DFT results

KF in Fm-3m, +0.5% uniaxial strain along [111]
functional: CHGNet 0.3.0 (machine-learned potential)
mean atomic volume: 20.5 Å³ per atom
experiment: unstrained KF (Fm-3m): volume = 19.11 Å³/atom (diffraction)